{"compound": "BN", "system": "freestanding sheet, +1% biaxial strain in its plane", "method": "PET-MAD-S 1.6 (machine-learned potential)", "energy relative to the unstrained cell [meV/atom]": 5.239, "mean in-plane stress, positive in tension [N/m]": 3.020}
{"compound": "OPb", "system": "freestanding sheet, +3% uniaxial strain in its plane, at right angles to a shortest lattice vector, other dimensions held", "method": "DFT (PBEsol)", "energy relative to the unstrained cell [meV/atom]": 2.717, "uniaxial stress, positive in tension [N/m]": 0.756}
{"compound": "rhombohedral FeHf2LiO6", "space_group": "#146", "method": "r2SCAN+rVV10", "net magnetic moment [μB per atom]": 0.5}
{"compound": "tetragonal O7Ru2Sr3", "space_group": "#139", "system": "-2% uniaxial strain along [100]", "method": "DFT (PBE)", "remark": "doubtful", "energy relative to the unstrained cell [meV/atom]": 5.020}
{"compound": "WMoO6", "space_group": "P4/nmm", "method": "PET-MAD-S 1.6 (machine-learned potential)", "remark": "without LO-TO splitting", "highest zone-center phonon frequency [cm⁻¹]": 1021}
{"compound": "hexagonal AlC2Mo3", "space_group": "#194", "system": "+2.4% biaxial strain in the (0001) plane", "method": "LDA (VWN)", "density of states within about 0.4 eV of the Fermi level [states/eV per atom]": 0.733}
{"compound": "MoS2", "system": "sheet, +1.5% uniaxial strain in its plane, at right angles to a shortest lattice vector", "method": "non-SCC DFTB+LJ (tight binding)", "remark": "without LO-TO splitting", "highest zone-center phonon frequency [cm⁻¹]": 723}
{"compound": "SnTe4Zr", "system": "freestanding sheet", "method": "DFT (PBE)", "work function [eV]": 5.0}
{"compound": "monoclinic ordered HfSn0.5Ge0.5O4", "space_group": "#3", "method": "revTPSS", "remark": "doubtful", "hole mass (harmonic mean over directions) [m_e]": 3.345}
{"compound": "tetragonal CuScSe2", "space_group": "#122", "method": "DFT (PBE)", "volume [Å³ per atom]": 25}
{"compound": "Ni2CuAl2", "space_group": "I4/mmm", "method": "DFT (PBE)", "density of states within about 0.2 eV of the Fermi level [states/eV per atom]": 0.416}
{"compound": "cubic Ag2Br6LiSc", "space_group": "#225", "system": "at 6 GPa", "method": "GLLB-SC", "remark": "doubtful", "hole mass (harmonic mean over directions) [m_e]": 0.980}
{"compound": "monoclinic BiSbSeTe2", "space_group": "#8", "system": "-1% biaxial strain in the (001) plane", "method": "r2SCAN0", "computed smallest direct gap [eV]": 1.112}
{"compound": "cubic HfOS", "space_group": "#198", "system": "+1.5% biaxial strain in the (001) plane, other dimensions held", "method": "DFT-LDA", "computed band gap [eV]": 2.6}
{"compound": "tetragonal ordered Ba0.5Sr0.5HfO3", "space_group": "#123", "method": "DFT (PBEsol)", "density [g/cm³]": 8.020, "mean distance to the nearest neighbour [Å]": 2.224, "lattice constant a [Å]": 4.125, "lattice constant c [Å]": 8.249, "mean distance from the Hf site to its 6 nearest neighbours [Å]": 2.063}
{"compound": "CdO4Rh2 spinel", "system": "on the lattice of ZnRh2O4", "method": "revPBE", "hole mass (harmonic mean over directions) [m_e]": 2.346}
{"compound": "rhombohedral GaInO3", "space_group": "#161", "system": "+4.5% uniaxial strain along [0001], other dimensions held", "method": "r2SCAN meta-GGA", "mean electron effective mass [electron masses]": 0.20}
{"compound": "rhombohedral Al7As2P3Sb2", "space_group": "#160", "system": "-4.5% biaxial strain in the (0001) plane", "method": "GFN1-xTB (tight binding)", "volume [Å³ per atom]": 21}
{"compound": "tetragonal ordered HgS0.5Te0.5", "space_group": "#129", "system": "at 3 GPa", "method": "r2SCAN meta-GGA", "density of states within about 0.2 eV of the Fermi level [states/eV per atom]": 0.441}
{"compound": "CsCl-type HgLi", "space_group": "#221", "method": "DFT (PBEsol)", "volume [Å³ per atom]": 17, "experimental value": "volume = 17.76 Å³/atom (diffraction)"}
{"compound": "hexagonal AsI2KSr2", "space_group": "#187", "system": "on the lattice of RbSr2AsI2", "method": "DFT (PBE)", "lowest optical phonon at the zone centre (negative if imaginary) [cm⁻¹]": 34.91}
{"compound": "monoclinic ordered YSc1.5In0.5N3", "space_group": "#8", "system": "-2.4% biaxial strain in the (001) plane", "method": "DFT (PBE)", "computed band gap [eV]": 0.4}
{"compound": "cubic CaHfO6PbZr", "space_group": "#216", "method": "WC", "computed smallest direct gap [eV]": 3.098}
{"compound": "hexagonal ordered K0.5Li0.5Te", "space_group": "#194", "system": "at 0.5 GPa", "method": "PET-OMAD-S (machine-learned potential)", "lowest optical phonon at the zone centre (negative if imaginary) [cm⁻¹]": -31.65}
{"compound": "wurtzite Si0.5Ge0.5", "method": "GLLB-SC", "computed band gap [eV]": 0.8, "experimental value": "Si0.5Ge0.5 (alloy, amorphous): optical gap = 1.43 eV (film, hydrogenated a-Si,Ge:H, about 50 at.% Ge, magnetron sputtered, Tauc plot)"}
{"compound": "TiWAl2", "space_group": "P4/mmm", "method": "DFT (PBE)", "density [g/cm³]": 7.491, "mean distance to the nearest neighbour [Å]": 2.763, "lattice constant a [Å]": 2.763, "lattice constant c [Å]": 8.293, "mean distance from the W site to its 12 nearest neighbours [Å]": 2.811}
{"compound": "rhombohedral Pb2STe6Zn5", "space_group": "#160", "method": "PBE+D3", "remark": "doubtful: it includes the strain energy of another functional's geometry", "formation energy [eV per atom]": -0.4}
{"compound": "wurtzite GaP", "space_group": "#186", "system": "+2.4% uniaxial strain along [11-20]", "method": "CHGNet 0.3.0 (machine-learned potential)", "volume [Å³ per atom]": 21, "experimental value": "unstrained GaP (F-43m): volume = 20.24 Å³/atom (diffraction)"}
{"compound": "monoclinic O3RuSr", "space_group": "#12", "system": "+2% biaxial strain in the (100) plane, other dimensions held", "method": "MACE-MPA-0 (machine-learned potential)", "energy relative to the unstrained cell [meV/atom]": 7.782, "mean in-plane stress, positive in tension [GPa]": 4.412}
{"compound": "tetragonal Ge2NbO8Zr", "space_group": "#119", "method": "MACE-MPA-0 (machine-learned potential)", "bulk modulus [GPa]": 186}
{"compound": "KNiSi2O6", "space_group": "C2/c", "method": "PBE+U", "largest spin moment on one atom [μB]": 1.700}
{"compound": "tetragonal AgInO6Ti2", "space_group": "#121", "method": "MACE-MPA-0+D3(BJ) (machine-learned potential)", "volume [Å³ per atom]": 11}